DFT results

Crystal; Symmetry; System; measured; Functional; Remark; Result
Au4Cu3In; I4/mmm; under uniaxial strain of +2.4% in the [100] direction, other dimensions fixed; -; r2SCAN; -; "⟨dNN⟩ 2.724 angstrom; minimum first-shell distance around In 2.861 angstrom; first-shell In bond distance (max.) 2.971 angstrom"
Ir2SnB2; I4/mmm; -; -; OFR2; -; density of states within about 0.2 eV of the Fermi energy 0.297 states/eV per atom
W2Ni; I4/mcm; -; -; LDA; doubtful: it includes the strain energy of another functional's geometry; formation energy per atom 0.07 eV atom⁻¹
CaHPZn; P63mc; -; -; SevenNet-l3i5 (machine-learned potential); -; formation energy per atom -0.69 eV atom⁻¹
ordered In0.4Ga0.6P; Imm2; +0.8% equibiaxial strain in (100); -; MACE-MPA-0 (machine-learned potential); -; V/N 23.4 Å^3/atom
CrRuP; Pnma; at 7.5 GPa; -; LDA (VWN); -; maximum site-projected spin moment 2.311 Bohr magnetons
MgCuO2; Cmme; -; -; MACE-MPA-0 (machine-learned potential); -; V/N 9.8 Å^3/atom
C4H7I2NS2; Cc; +2.4% uniaxial strain along [010]; -; r2SCAN; without LO-TO splitting; maximum zone-center phonon frequency (no LO-TO splitting) 3155 cm^-1
CuNiYZn; R3m; uniaxial strain ε = +2% along [11-20]; -; r2SCAN; -; mean ε_trans -0.673 %
HgPbZn2S3Se; Cm; on the lattice of CdHgZn2S3Se; -; r²SCAN+rVV10; -; harmonic average of the effective mass of holes over crystal directions 1.029 m₀
Nb3Ru4Ag; I4/mmm; -; -; r2SCAN; doubtful: it includes the strain energy of another functional's geometry; formation energy per atom -0.19 eV atom⁻¹
AlCu2O4Sc; R-3m; -; -; SevenNet-l3i5 (machine-learned potential); -; V/N 11.6 Å^3/atom
Pt2TaTi5; P-4m2; -; -; EAM (force field); -; "C44 14.07 GPa; Hill-averaged Poisson ratio 0.395; longitudinal sound velocity vl (polycrystalline) 4.354 km/s; speed of sound (shear waves, polycrystal) 1.815 km/s; Debye temperature (elastic) 236.1 K"
ordered Sn0.5Si0.125Ge0.375; R3m; uniaxial strain ε = -1.5% along [0001]; -; r2SCAN; -; mean ε_trans 0.348 %
AlGaMn2N; P4/mmm; cell parameters taken from Mn2RuGaN; -; rSCAN; -; magnetic moment 1.07 μB/atom
LiBiOSe; P4/nmm; -; -; SevenNet-l3i5 (machine-learned potential); -; "C44 17.04 GPa; Hill-averaged Poisson ratio 0.345; longitudinal sound velocity vl (polycrystalline) 3.800 km/s; speed of sound (shear waves, polycrystal) 1.848 km/s; Debye temperature (elastic) 235.5 K"
V4N3; I4/mmm; on the lattice of Nb4N3; -; r2SCAN; -; "⟨dNN⟩ 2.066 angstrom; average distance from the V site to its first coordination shell 2.164 angstrom"
HKNaP; P3m1; under uniaxial strain of +3% in the [11-20] direction, other dimensions fixed; -; HSE06; -; calculated band gap 1.72 eV
tetragonal thallium monosulfide; I4/mcm; -; volume = 25.76 Å³/atom (diffraction); PBEsol; -; V/N 25.3 Å^3/atom
B2Ga2Ru3; Cmmm; under uniaxial strain of +3.6% in the [001] direction, other dimensions fixed; -; PBEsol; -; "density of states within about 0.2 eV of the Fermi energy 0.544 states/eV per atom; strain energy 16.25 meV atom⁻¹; uniaxial stress σ (positive in tension) 11.01 GPa"
GeNiO3; R32; R32-type order, 75% pairs of dissimilar atoms; -; HSE06; -; "maximum site-projected spin moment 1.730 Bohr magnetons; relative energy taking the R-3 atomic ordering with 25% unlike-species pairs as zero 42.47 meV atom⁻¹"
Pt3Ti2W; P3m1; pressurized to 9 GPa; -; r2SCAN; -; calculated band gap 0.00 eV
Gd2Mn2O7; C2/m; uniaxial strain ε = -1.2% along [100]; -; PBEsol; -; "a-axis length 7.061 angstrom; lattice parameter b 9.102 angstrom; c-axis length 5.038 angstrom; ρ_calc 5.616 g/cc; ⟨dNN⟩ 1.855 angstrom; minimum first-shell distance around Gd 2.262 angstrom"
AgCl6CoRb2; P-3m1; -; -; LDA; -; bulk modulus 20 GPa
Rh7Au; Fm-3m; -; -; HSE06; -; calculated band gap 0.00 eV
Co3NbNi2; P4/mmm; -; -; PBEsol; -; V/N 11.5 Å^3/atom
C12H10Cl2CdN2O4; P-1; -; -; mBJ; -; calculated band gap 3.94 eV
C2H6Zn; P21/c; -; -; r²SCAN+D3(BJ); -; V/N 9.3 Å^3/atom
B3InNP3; Pm; pressurized to 6 GPa; -; r2SCAN; -; "reflectance (589 nm) 33.77 %; RI at 193 nm 1.658; 193 nm extinction coefficient 2.143"
B3Mn2; Cmcm; ferromagnetic; -; HSE06; -; "density of states within about 0.2 eV of the Fermi energy 0.194 states/eV per atom; spin polarization near EF 36.83 %; maximum site-projected spin moment 2.861 Bohr magnetons"
GdMnRuGa2; I-4m2; -; -; PET-OMat-S (machine-learned potential); -; "C11 95.76 GPa; C12 103.9 GPa; C13 79.00 GPa; C33 133.8 GPa; C44 40.47 GPa"
AlF6K2; P-3m1; -; -; LAK; doubtful: it includes the strain energy of another functional's geometry; formation energy per atom -3.16 eV atom⁻¹